Task: estimate the HSE06+D3(BJ) result for sulfur (space group C2/m).
Answer: calculated lowest direct band-gap energy E_dir 1.782 eV

Q: What does PBEsol give for enargite (Cu3AsS4)?
A: The formation energy is -0.2 eV/atom.
Measurements on it find a formation enthalpy of -179 kJ/mol, or -0.2319 eV/atom (enargite, 298.15 K).

Q: What does rVV10 give for Mg4Te2I3Br (space group Cm) (remark: doubtful)?
A: The electron band mass is 0.33 m_0.

Task: estimate the SevenNet-0 (machine-learned potential) result for Li14MnCuO9 (space group P3) (+2% isotropic strain within the (0001) plane).
Answer: volume per atom 10 Å³/atom

Task: estimate the MACE-MPA-0 (machine-learned potential) result for LuMoO4 (space group I41/amd).
Answer: frequency of the lowest Γ-point optical mode (negative values denote imaginary frequencies) -32.80 1/cm

Task: estimate the PBEsol result for MoCu (space group Pnma).
Answer: volume per atom 13 Å³/atom

Q: What does r2SCAN give for CrPt9Ag2 (space group P4/mmm)?
A: The net magnetic moment μ is 0.3 Bohr magnetons per atom.

Q: What does r2SCAN give for BaLa2Nb2O9 (space group I4/mmm)?
A: The formation energy is -3.4 eV/atom.

Task: estimate the PBEsol result for MgCdZn2O4 (space group Pm) (remark: without LO-TO splitting).
Answer: maximum zone-center phonon frequency (no LO-TO splitting) 586 1/cm

Q: What does PET-MAD-S 1.6 (machine-learned potential) give for scheelite-type lutetium orthovanadate (+3% [110] uniaxial strain)?
A: The volume per atom is 11 Å³/atom.
In the lab, unstrained LuVO4 (I41/amd) shows a volume of 12.80 Å³/atom (298 K, diffraction).

Task: estimate the WC result for Cs3NiO2 (space group P42/mnm).
Answer: density of electronic states g(E) within roughly 0.4 eV on either side of the Fermi level 0.467 states/eV per atom, spin polarization near the Fermi level -98.25 % and largest single-site spin moment (m_max) 0.777 μB

Task: estimate the r2SCAN result for Ti2C (space group P-3m1).
Answer: C13 44.62 GPa, C33 275.7 GPa, C44 18.78 GPa and Poisson's ratio ν_H in the Hill approximation 0.326